crystal & space group & case & method & remark & mean atomic volume [Å³ per atom] & experimental value \\
\hline
Sn$_2$HgSe$_3$ & P$\bar{3}$m1, No. 164 & - & DFT-PBE & - & 26.3 & - \\
Ag3As & Pmm2 & +1% biaxial strain in the (001) plane & rev-vdW-DF2 & - & 18.2 & - \\
MnGaSe$_2$Br & P2/m, No. 10 & - & DFT (LDA) & not the ground state & 22.5 & - \\
Sb3Fe2AlO9 & Cmmm & - & DFT-PBEsol & - & 10.7 & - \\
alpha-quartz GeO$_2$ & P3$_1$21, No. 152 & -0.75% [11$\bar{2}$0] uniaxial strain & MACE-MPA-0 (machine-learned potential) & - & 14.3 & unstrained GeO2 (P3221): volume = 13.53 Å³/atom (diffraction) \\
PdCd$_3$ & Pm$\bar{3}$m, No. 221 & -1.5% [001] uniaxial strain & vdW-DF2 & - & 21.1 & - \\
HfSiC$_2$ & P3m1, No. 156 & - & RPBE & - & 13.6 & - \\
FeCoAl$_2$ & Fm$\bar{3}$m, No. 225 & - & MACE-MPA-0 (machine-learned potential) & - & 11.6 & - \\